Calculated properties

We ran HSE06@PBE on Zn3CdS4 (P-43m) and found that its calculated band gap is 3.0 eV. Measurements on Cd0.25Zn0.75S (alloy, P63mc) find a band gap of 3.2 eV (film, optical absorption).
We ran HSE06@PBE on an AlGaPSb(112̄0) slab (R3m) (8.3 Å slab) and found that its VBM depth below vacuum is 5.3 eV.
When the (100) surface of α-CdSO4 (Pmn21) (16.3 Å film) is calculated with PBE, the calculated minimum direct band gap is 3.427 eV.
We ran PW91 on the (0001) surface of Sc2O3 (P-3m1) (11.1 Å film) and found that its calculated minimum direct band gap is 4.038 eV. Experimentally, bulk Sc2O3 (Ia-3) has a band gap of 5.9 eV (single crystal).
When H4CoO2Cl2 (C2/m) is calculated with r2SCAN (remark: doubtful: two programs disagree under PBEsol), the a-axis length is 7.413 angstrom and the length of lattice vector c is 3.522 angstrom. In experiments on it, a = 7.315, b = 8.544, c = 3.581 Å (electron diffraction, on the paper's own axes).
When an AsGaIn₂Sb₂(112̄0) slab (P3m1) (9.0 Å slab) is calculated with LDA, the electron affinity is 4.1 eV.
When a neutral In vacancy (site 3 of 4) in In4Ga3As7 (Cm) (42-atom cell, from the pure elements) is calculated with LDA (remark: doubtful: it includes the strain energy of another functional's geometry), the E_f is 3.1 eV.
We ran AM05 on Ge₃Pd₂Pt₄ (Amm2) and found that its density of states within about 0.2 eV of the Fermi energy is 0.205 states/eV per atom.
When an atomically thin sheet of rhombohedral boron nitride (number of layers: 2) is calculated with rev-vdW-DF2, the calculated minimum direct band gap is 4.547 eV. Experimentally, BN (hexagonal (h-BN), P63/mmc) has a smallest direct gap of 6.45 eV (film, doped, 300 K, photocurrent excitation spectroscopy).
We ran PBEsol on B2 cesium iodide and found that its E_form is -1.7 eV/atom. Experimentally, it has a formation enthalpy of -346.6 kJ/mol, or -1.796 eV/atom (B2, 298.15 K).
When Sb_Mo in MoSe₄W (P1̄) (1 in every 4 substituted) is calculated with PBE, the maximum atom-resolved spin moment is 0.310 μB.
When an AsKNa₂O₄(100) slab (I4̄2m) (11.5 Å slab) is calculated with PBEsol, the surface energy γ is 0.5 J/m^2.